Calculated properties

Sb substituting for Sn (site 1 of 2) in ZrSnS3Se (space group P3m1) (1 in 6) was studied in r2SCAN+D3(BJ), where its computed gap between filled and empty levels equals 0.000 eV.
Within r²SCAN, a tungsten dopant on a zirconium site in Zr3Mo3N4 (space group No. 155) (sublattice concentration 1/12) is found to have a substitution energy of 2.54 eV.
Within r2SCAN+D3(BJ), Ta4MoSSe9 (space group R3m) is found to have a lattice constant a of 3.409 Å and a lattice constant c of 95.88 Å.
A lead dopant on an antimony site (site 3 of 3) in La4Ni3Sb8 (space group No. 42) (sublattice concentration 1/16) was studied in r²SCAN, where its substitution energy equals 1.02 eV.
GeS2 (space group P42/nmc) was studied in MS2, where its mean electron effective mass equals 0.25 electron masses.
A (11-20) slab of calcium zinc oxysulfide (space group No. 186) (d_slab = 7.5 Å) was studied in HSE06, where its computed smallest direct gap equals 3.994 eV. In the lab, bulk CaZnOS (P63mc) shows a band gap of 3.7 eV (experimental value quoted from Sambrook et al. 2007).
Cs2KRbTe4Se2 (space group Cm) was studied in SCAN, where its hole mass (harmonic mean over directions) equals 1.871 m_e.
A (010) slab of AgSbSe (space group No. 62) (d_slab = 6.4 Å) was studied in LDA, where its ionization potential equals 5.15 eV.